## LaIrGe3 (I4mm)
LDA results
cell volume per atom: 19 Å³ per atom

## RbSO2F (P21/m), +1% isotropic strain within the (001) plane
SevenNet-0 (machine-learned potential) results
cell volume per atom: 22 Å³ per atom
expt.: unstrained RbSO2F (P21/m): volume 19.16 Å³/atom (diffraction)

## In3NP2 (P3m1)
PBEsol results
cell volume per atom: 22 Å³ per atom

## Au4SnSb (R3), at 8 gigapascals
PET-MAD-S 1.6 (machine-learned potential) results
cell volume per atom: 19 Å³ per atom

## SnSi2 (P3m1)
GFN1-xTB (tight binding) results
cell volume per atom: 25 Å³ per atom

## YIn3N4 (C2/m)
SevenNet-l3i5+D3(BJ) (machine-learned potential) results
cell volume per atom: 13 Å³ per atom

## Sr2RuO2S2 (Imm2), +2% isotropic strain within the (001) plane
PBEsol results
cell volume per atom: 18 Å³ per atom

## monoclinic TiO (C2/m)
TPSS results
cell volume per atom: 11 Å³ per atom
expt.: volume 10.80 Å³/atom (diffraction)

## GaIn2BBi4 (P3m1)
PBE results
cell volume per atom: 33 Å³ per atom

## Mg7ZnO8 (P2/m)
SevenNet-0 (machine-learned potential) results
cell volume per atom: 10 Å³ per atom

## Sn2S3Se (P-3m1)
PBE+D3(BJ) results
remark: doubtful: it relaxed to a cell whose proportions differ from the given one's by over 8%
cell volume per atom: 22 Å³ per atom

## tetragonal TaRu, +1% isotropic strain within the (001) plane
LDA results
cell volume per atom: 15 Å³ per atom
expt.: unstrained TaRu (P4/mmm): volume 15.96 Å³/atom (diffraction)